First-principles data

| Formula | Symmetry | Method | Remark | Result | experimental value |
|---|---|---|---|---|---|
| rhombohedral ordered CoGe0.125Si0.875 | R3 | PET-OMat-S (machine-learned potential) | - | elastic constant C44 106.0 GPa | - |
| Ga2Al3As4Sb | R3m | GGA-PBEsol | - | elastic constant C44 32.38 GPa | - |
| rhombohedral In6AlP5As2 | R3m | GFN1-xTB (tight binding) | - | elastic constant C44 17.55 GPa | - |
| rhombohedral AuSbTe2 | R3m | PET-OMAD-S (machine-learned potential) | - | elastic constant C44 27.74 GPa; Poisson's ratio (Hill average) 0.373; longitudinal speed of sound in a polycrystal 3.134 km/s; transverse speed of sound in a polycrystal 1.409 km/s; elastic Debye temperature 159.0 K | - |
| tetragonal AgFeAs | P4/nmm | SevenNet-l3i5 (machine-learned potential) | doubtful: it relaxed to a cell whose proportions differ from the given one's by over 8% | elastic constant C44 12.30 GPa; Poisson's ratio (Hill average) 0.436 | - |
| trigonal YSc2N3 | P-3m1 | GGA-PBE | doubtful | elastic constant C44 133.1 GPa; Poisson's ratio (Hill average) 0.200; longitudinal speed of sound in a polycrystal 8.629 km/s; transverse speed of sound in a polycrystal 5.283 km/s; elastic Debye temperature 746.5 K | - |
| rhombohedral CrTaC2 | R-3m | MACE-MPA-0 (machine-learned potential) | - | elastic constant C44 161.7 GPa; Poisson's ratio (Hill average) 0.267; longitudinal speed of sound in a polycrystal 6.648 km/s; transverse speed of sound in a polycrystal 3.747 km/s; elastic Debye temperature 581.6 K | - |
| rhombohedral ScZnAlO4 | R3m | SevenNet-l3i5 (machine-learned potential) | - | elastic constant C44 63.86 GPa; Poisson's ratio (Hill average) 0.328; longitudinal speed of sound in a polycrystal 7.864 km/s; transverse speed of sound in a polycrystal 3.982 km/s; elastic Debye temperature 595.3 K | - |
| NiAl7 | P-6m2 | EAM (force field) | doubtful: it relaxed to a cell whose proportions differ from the given one's by over 8% | elastic constant C44 21.21 GPa; Poisson's ratio (Hill average) 0.340 | - |
| TiHfNbC3 | P3m1 | PET-OMAD-S (machine-learned potential) | - | elastic constant C44 192.8 GPa; Poisson's ratio (Hill average) 0.228 | - |
| rhombohedral FeCoSi4 | R-3m | MACE-MPA-0 (machine-learned potential) | - | elastic constant C44 42.10 GPa; Poisson's ratio (Hill average) 0.384; longitudinal speed of sound in a polycrystal 6.705 km/s; transverse speed of sound in a polycrystal 2.908 km/s; elastic Debye temperature 415.9 K | - |
| trigonal PbGeC2 | P3m1 | PET-MAD-S 1.6+D3(BJ) (machine-learned potential) | - | elastic constant C44 64.68 GPa | - |
| AlIn2Ga2P5 | I-4m2 | GFN1-xTB (tight binding) | - | elastic constant C44 42.14 GPa; highest zone-centre vibration of the computed cell 388.2 cm⁻¹; energy of mixing from In3Ga2P5 and Al3Ga2P5 in the I-4m2 structure -33.83 meV/atom | - |
| tetragonal ordered InP0.5As0.5 | P-4m2 | r2SCAN meta-GGA | - | elastic constant C44 41.73 GPa; Poisson's ratio (Hill average) 0.285; longitudinal speed of sound in a polycrystal 4.515 km/s; transverse speed of sound in a polycrystal 2.474 km/s; elastic Debye temperature 273.4 K | - |
| TaSi5C6 | P3m1 | GFN1-xTB (tight binding) | - | elastic constant C44 74.80 GPa; Poisson's ratio (Hill average) 0.271 | - |
| tetragonal GeSi11 | P-4m2 | PET-OMat-S (machine-learned potential) | - | elastic constant C44 70.57 GPa | - |
| hexagonal CoAg2Sn2 | P-6m2 | PET-OMat-S (machine-learned potential) | - | elastic constant C44 36.93 GPa; Poisson's ratio (Hill average) 0.314; longitudinal speed of sound in a polycrystal 4.028 km/s; transverse speed of sound in a polycrystal 2.099 km/s; elastic Debye temperature 260.6 K | - |
| rhombohedral LAO | R-3c | SevenNet-0 (machine-learned potential) | - | elastic constant C44 85.32 GPa; Poisson's ratio (Hill average) 0.345; longitudinal speed of sound in a polycrystal 6.299 km/s; transverse speed of sound in a polycrystal 3.067 km/s; elastic Debye temperature 459.3 K | C44 121 GPa (Brillouin scattering and ultrasound) |
| trigonal GeSi5C5Sn | P3m1 | MACE-MPA-0 (machine-learned potential) | - | elastic constant C44 68.78 GPa | - |
| rhombohedral CoNiZr2O6 | R3 | rigid-ion Morse (force field) | - | elastic constant C44 47.28 GPa; highest zone-centre vibration of the computed cell 781.9 cm⁻¹; Poisson's ratio (Hill average) 0.327; longitudinal speed of sound in a polycrystal 6.468 km/s; transverse speed of sound in a polycrystal 3.281 km/s; elastic Debye temperature 480.0 K | - |
| rhombohedral Sn3Se5S | R3 | PET-OMAD-S+D3(BJ) (machine-learned potential) | - | elastic constant C44 16.00 GPa; Poisson's ratio (Hill average) 0.305 | - |
| trigonal Ge7Si5 | P3m1 | MACE-MPA-0 (machine-learned potential) | - | elastic constant C44 42.75 GPa; Poisson's ratio (Hill average) 0.245; Vickers hardness (empirical estimate) 7.279 GPa | - |
| MnSiSb2 | P3m1 | MACE-MPA-0 (machine-learned potential) | doubtful: it relaxed to a cell whose proportions differ from the given one's by over 8% | elastic constant C44 9.32 GPa; Poisson's ratio (Hill average) 0.415; longitudinal speed of sound in a polycrystal 3.079 km/s; transverse speed of sound in a polycrystal 1.171 km/s; elastic Debye temperature 128.7 K | - |
| Ca3Au3PSb2 | P-6 | PET-OMat-S (machine-learned potential) | - | elastic constant C44 24.93 GPa; highest zone-centre vibration of the computed cell 229.9 cm⁻¹ | - |
| trigonal NbWS3Se | P3m1 | vdW-DF | - | elastic constant C44 5.74 GPa | - |
| trigonal ZrSe2 (zirconium diselenide) | P-3m1 | PET-OMat-S+D3(BJ) (machine-learned potential) | - | elastic constant C44 19.31 GPa; Poisson's ratio (Hill average) 0.212 | - |
| rhombohedral ordered Sn0.5Ge0.25Si0.25 | R3m | MACE-MPA-0 (machine-learned potential) | - | elastic constant C44 20.95 GPa; Poisson's ratio (Hill average) 0.332; Vickers hardness (empirical estimate) 3.542 GPa; longitudinal speed of sound in a polycrystal 4.300 km/s; transverse speed of sound in a polycrystal 2.156 km/s; elastic Debye temperature 237.6 K | - |
| rhombohedral ZnSiO3 (zinc metasilicate) | R32 | GGA-PBE | - | elastic constant C44 77.72 GPa; Poisson's ratio (Hill average) 0.332; longitudinal speed of sound in a polycrystal 7.853 km/s; transverse speed of sound in a polycrystal 3.936 km/s; elastic Debye temperature 627.4 K | - |
| tetragonal ordered ZnSe0.5S0.5 | P-4m2 | GGA-PBEsol | - | elastic constant C44 42.11 GPa; Poisson's ratio (Hill average) 0.311; longitudinal speed of sound in a polycrystal 4.832 km/s; transverse speed of sound in a polycrystal 2.530 km/s; elastic Debye temperature 306.4 K | - |
| In4GaPAs4 | I-4m2 | MACE-MPA-0 (machine-learned potential) | - | elastic constant C44 34.38 GPa; Poisson's ratio (Hill average) 0.317; Vickers hardness (empirical estimate) 3.576 GPa; longitudinal speed of sound in a polycrystal 4.154 km/s; transverse speed of sound in a polycrystal 2.151 km/s; elastic Debye temperature 236.4 K | - |
| trigonal In2CS | P3m1 | PET-MAD-S 1.6+D3(BJ) (machine-learned potential) | - | elastic constant C44 16.85 GPa; Poisson's ratio (Hill average) 0.317; longitudinal speed of sound in a polycrystal 4.633 km/s; transverse speed of sound in a polycrystal 2.398 km/s; elastic Debye temperature 291.5 K | - |
| rhombohedral MgZnSi2O6 | R3 | MACE-MPA-0 (machine-learned potential) | - | elastic constant C44 55.91 GPa; Poisson's ratio (Hill average) 0.285; longitudinal speed of sound in a polycrystal 8.252 km/s; transverse speed of sound in a polycrystal 4.524 km/s; elastic Debye temperature 717.1 K | - |